Cl6 Na3 Tb1 (space group R3)
functional: r2SCAN
remark: without LO-TO splitting
highest-frequency Γ mode without LO–TO splitting: 266 cm⁻¹

Ag1 Lu1 Pt1 Y1 (space group F-43m)
functional: r2SCAN
magnetic moment: 0.00 μB per atom

Hf1 I1 P1 (space group Pmmn)
functional: r²SCAN+D4
ΔEf: -1.09 eV/atom

Cs4Te2Se3S (space group Pc)
functional: r²SCAN+rVV10
mean atomic volume: 37.8 Å³ per atom

Li2 Rh1 Sb1 (space group F-43m)
functional: PBEsol
fully quasi-harmonic average linear thermal expansivity at 300 K using the PBEsol functional: 16.2 ×10⁻⁶ K⁻¹
fraction of the positive thermal expansion canceled by negative-Grüneisen modes at 300 K (PBEsol): 0.0 %

Ba1 F6 Ni1 (space group R-3m)
functional: r²SCAN+U
density: 4.78 g cm⁻³
signed distance to the hull of all other phases (positive above): -99 meV/atom

Ge1 Mo1 Ru1 (space group F-43m)
functional: vdW-DF-cx
mean atomic volume: 16.5 Å³ per atom

Cl6 Li1 Nb1 (space group R-3), temperature: 600, doping: 21
functional: r2SCAN
computed band gap with SOC (negative for band overlap): 2.34 eV

Cu2 Si2 Th1 (space group I4/mmm)
functional: r²SCAN+rVV10
ΔEf: -0.61 eV/atom

Lu1 O4 Ta1 (space group P21)
functional: r2SCAN
mean atomic volume: 11.6 Å³ per atom
experiment: Lu1 O4 Ta1 (P2/c): volume = 11.92 Å³/atom (diffraction)

HgPSe2S (space group P-1)
functional: r²SCAN+rVV10
computed smallest direct gap: 2.00 eV

Hf1 N2 Se1 Zr1 (space group P-3m1), temperature: 300
functional: r2SCAN
phonon thermal conductivity κph in the direction where it is highest, from the Boltzmann equation with r2SCAN at 300 K: 18.24 W/mK
isotopically pure average lattice thermal conductivity at 300 K (r2SCAN, BTE): 15.47 W/mK
four-phonon scattering rate of heat-carrying phonons normalized to their total rate at 300 K (Boltzmann equation, r2SCAN functional): 5 %
cutoff MFP giving half of the total lattice thermal conductivity at 300 K by the BTE with the r2SCAN meta-GGA: 35.7 nm

WRe2Se4 (space group P-1)
functional: r2SCAN
remark: without LO-TO splitting
highest-frequency Γ mode without LO–TO splitting: 290 cm⁻¹

Ca2 O9 Pb1 Te3 (space group P21/c)
functional: r²SCAN+rVV10
density: 5.17 g cm⁻³
signed distance to the hull of all other phases (positive above): 35 meV/atom
E_coh per atom: 4.56 eV/atom

orthopyroxene MgGeO3
functional: r2SCAN
ΔEf: -2.35 eV/atom
experiment: MgGeO3 (phase not stated): formation enthalpy = -1208.3 kJ/mol (298 K)

Au5 Ba1 (space group P6/mmm)
functional: r2SCAN
magnetic moment: 0.00 μB per atom

RbNi2Si2 (space group I4/mmm)
functional: PBEsol
ΔEf: -0.16 eV/atom

antifluorite Li2Se, temperature: 300, grain: 50
functional: Boltzmann equation in r²SCAN+rVV10
average lattice thermal conductivity at 300 K from the Boltzmann transport equation with r2SCAN: 12.31 W/mK
minimum over directions of the lattice thermal conductivity κl at 300 K from r2SCAN Boltzmann transport: 12.31 W/mK
ratio of maximum to minimum directional lattice thermal conductivity at 300 K from the Boltzmann transport equation with the r2SCAN functional: 1.00
mean fractional phonon linewidth at T = 300 K from r²SCAN Boltzmann transport calculations: 1.6 %
off-diagonal fraction κOD/κL at 300 K (BTE, r2SCAN): 2 %
κL (r2SCAN+vdW, 300 K, grain size 50 nm): 6.6 W/mK

PdAgSb (space group F-43m)
functional: r²SCAN+rVV10
ΔEf: -0.17 eV/atom

Al1 Be1 Sc2 (space group Fm-3m)
functional: anisotropic Eliashberg theory in r²SCAN
Tc (anisotropic Eliashberg, r2SCAN): 0.0 K

Po1 Si1 Zr1 (space group P4/nmm)
functional: PBEsol
relative temperature coefficient of the electron-phonon resistivity, d(ln ρ)/dT, at 300 K: 0.39 % per K

Cu1 K2 Sb1 (space group Cmcm)
functional: r²SCAN, of the electrons alone, at long wavelengths
Δn: 0.490
index of refraction (n): 2.501

ordered Ga0.5Al0.5F2 (space group P4/mmm)
functional: r²SCAN+D4
computed energy band gap: 4.17 eV

P3 Rb2 (space group Fmmm)
functional: HSE06
computed energy band gap: 1.37 eV

Al1 S1 (space group P63/mmc)
functional: HSE06
computed energy band gap: 2.14 eV

Bi2 Ca3 O12 Si3 (space group Ia-3d)
functional: r2SCAN
mean atomic volume: 12.8 Å³ per atom

La1 Se3 Tl1 (space group Pmmn)
functional: r²SCAN+rVV10
density: 6.45 g cm⁻³
signed distance to the hull of all other phases (positive above): 58 meV/atom
E_coh per atom: 4.25 eV/atom

Cu4 Sc1 Sn1 (space group F-43m)
functional: r2SCAN
width of the hyperbolic energy window: 0.00 eV
C*ab: 7
L*: 87
color coordinate a*: 0.00
CIE 1976 colour parameter b*: 7
lowest plasma energy ħω_p over all polarisations: 4.02 eV

S4 Sn1 Zr1 (space group P2/m)
functional: HSE06+D3
computed energy band gap: 0.59 eV

Mg1 Nd2 O6 Pt1 (space group P21/c)
functional: r²SCAN, Reuss's bound at 300 K
r2SCAN-calculated K_Reuss at 300 K: 162.4 GPa

Lu1 Te3 (space group Cmcm), wavelength: 633, thickness: 10
functional: r²SCAN, from the optical spectrum
intraband plasma energy ħω_p: 6.21 eV

Al1 La1 Sc1 (space group P63/mmc)
functional: PBE
density: 4.51 g cm⁻³
signed distance to the hull of all other phases (positive above): 79 meV/atom
E_coh per atom: 4.16 eV/atom
DOS at the Fermi level: 1.28 per eV per atom